formula  symmetry  system  experimental value  method  remark  cell volume per atom [Å³/atom]
WCr3O8  Pm  -  -  GGA-PBE  -  11.3
Li4SrSe2Br2  P4/mmm  +0.75% axial strain in the [110] direction  -  PET-OMAD-S (machine-learned potential)  -  25.0
BaSrTi2O6  Pmm2  -  -  SevenNet-0 (machine-learned potential)  -  13.0
Ag2CaNI  P4/mmm  -  -  LAK  -  21.8
ZnRh2O4 spinel  -  under biaxial strain of +1% in the (001) plane  unstrained ZnRh2O4 (Fd-3m): volume 11.12 Å³/atom (diffraction)  CHGNet 0.3.0 (machine-learned potential)  -  11.6
TaNiGe2  I4/mmm  -  -  GGA-PBEsol  -  14.6
Mn2ReCSn  P4/mmm  under biaxial strain of +1% in the (001) plane  -  MACE-MPA-0 (machine-learned potential)  -  13.1
AuAg2Sn  P-6m2  -  -  GGA-PBE  -  20.2
antiperovskite Mn3GaC  Pm-3m  FM  Mn3GaC (Pm-3m): volume 11.83 Å³/atom (diffraction)  PW91  doubtful  11.5
beta-CdIn2Se4  I-4  -  -  r²SCAN  -  29.4
ordered HgTe0.75Se0.25  P-43m  -  -  r²SCAN  -  34.1
1T-NiTe2  -  under biaxial strain of +0.75% in the (10-10) plane  unstrained NiTe2 (P-3m1): volume 22.94 Å³/atom (diffraction)  LDA  -  22.0
Sc2GaAlO6  P-6m2  -0.8% axial strain in the [0001] direction  -  SevenNet-l3i5 (machine-learned potential)  -  10.9
ordered Ge0.625Si0.375  Cm  -  -  GGA-PBEsol  -  21.8
Sb2SeTe2  C2/m  +1.5% biaxial strain in the (001) plane  unstrained Sb2SeTe2 (R-3m): volume 30.32 Å³/atom (302 K, diffraction)  PET-OMAD-S+D3(BJ) (machine-learned potential)  -  28.1
Mg2PtO4  Imma  -1.5% uniaxial strain along [001]  -  LDA  -  10.7
CoPtPdNi  Pm  under biaxial strain of -1% in the (001) plane  -  GGA-PBEsol  -  12.7
Si2CGe  P3m1  -  -  GFN1-xTB (tight binding)  -  16.5
γ-TiH  P42/mmc  under biaxial strain of +1.2% in the (001) plane  -  r²SCAN  -  10.1
NbSi5C3Ge3  P3m1  under biaxial strain of +1.2% in the (0001) plane  -  GGA-PBE  -  16.3
Cs2AgYCl6  Fm-3m  -  -  PET-OMat-S (machine-learned potential)  -  31.9
10H-ZnS  P63mc  -1% axial strain in the [11-20] direction  unstrained ZnS (10-layer polytype, P63mc): volume 19.76 Å³/atom (diffraction)  Stillinger-Weber (force field)  -  19.7
Ni2VSb  Fm-3m  -  -  AM05  -  13.3
BeF2  Ibam  -  BeF2 (P6222): volume 12.43 Å³/atom (diffraction)  PBE+D3(BJ)  -  11.5
Pb2SnTiO6  P4/mmm  at 3 GPa  -  GGA-PBEsol  -  12.6
IrNiSi2  Pmm2  under biaxial strain of -1% in the (001) plane  -  GGA-PBEsol  -  12.3
Ag  C2/m  under biaxial strain of +1.2% in the (001) plane  unstrained Ag (Fm-3m): volume 16.87 Å³/atom (diffraction)  EAM (force field)  -  17.2
cubic perovskite RbPbBr3  -  2 GPa  -  GGA-PBEsol  -  37.4
RuTeSe  Pmn21  -  -  GGA-PBEsol  -  20.2
alpha-Ti  P63/mmc  under biaxial strain of +2.4% in the (0001) plane  unstrained Ti (P63/mmc): volume 17.64 Å³/atom (diffraction)  revTPSS  -  17.4
MoCo9  P-6m2  under biaxial strain of +0.8% in the (0001) plane  -  GGA-PBEsol  -  11.1
Fe3Co  Cmmm  -0.8% axial strain in the [100] direction  -  MACE-MPA-0 (machine-learned potential)  -  11.7